{"compound": "Rb13NaMgGe16", "space_group": "P21/c", "method": "HSEsol", "average volume per atom [Å3/atom]": 36.2}
{"compound": "orthorhombic Ru3GeSi2", "space_group": "Pmma", "method": "r2SCAN meta-GGA", "average volume per atom [Å3/atom]": 12.8}
{"compound": "monoclinic LiSr3AlSb2Se2", "space_group": "P2_1/c", "method": "r²SCAN+rVV10", "average volume per atom [Å3/atom]": 29.0}
{"compound": "tetragonal Ti7Ta2Pd11", "space_group": "P4mm", "system": "NSP calculation", "method": "r2SCAN meta-GGA", "average volume per atom [Å3/atom]": 15.8}
{"compound": "hexagonal ordered MgSe0.75S0.25", "space_group": "P-6m2", "method": "r²SCAN+rVV10", "average volume per atom [Å3/atom]": 19.6}
{"compound": "Mo7S13", "space_group": "Pmn21", "method": "r²SCAN+D4", "average volume per atom [Å3/atom]": 18.3}
{"compound": "tetragonal Zr7RhInSn", "space_group": "P4/mmm", "method": "DFT (PBEsol)", "average volume per atom [Å3/atom]": 20.6}
{"compound": "hexagonal ThTa4S8", "space_group": "P6_3/mmc", "method": "r2SCAN meta-GGA", "average volume per atom [Å3/atom]": 21.0}
{"compound": "cubic Rb2Ba2Te3", "space_group": "P2_13", "method": "r²SCAN+rVV10", "average volume per atom [Å3/atom]": 41.0}
{"compound": "BaCaO2", "space_group": "R-3m", "method": "r2SCAN meta-GGA", "average volume per atom [Å3/atom]": 17.3}
{"compound": "triclinic La3NiGeS7", "space_group": "P1", "method": "r2SCAN meta-GGA", "average volume per atom [Å3/atom]": 22.9}
{"compound": "LiReO4", "space_group": "I41cd", "experiment": "LiReO4 (P-1): volume = 14.47 Å³/atom (diffraction)", "method": "r2SCAN meta-GGA", "average volume per atom [Å3/atom]": 13.7}
{"compound": "monoclinic Ni15Zn12Al2As2", "space_group": "P2/m", "method": "r2SCAN meta-GGA", "average volume per atom [Å3/atom]": 12.0}
{"compound": "cubic Ba3Bi4O12", "space_group": "Im-3m", "method": "r2SCAN meta-GGA", "average volume per atom [Å3/atom]": 16.5}
{"compound": "cubic IrSi2", "space_group": "Fm-3m", "method": "DFT (PBEsol)", "average volume per atom [Å3/atom]": 15.2}
{"compound": "tetragonal BaBe2As2", "space_group": "I4/mcm", "method": "r²SCAN+rVV10", "average volume per atom [Å3/atom]": 23.2}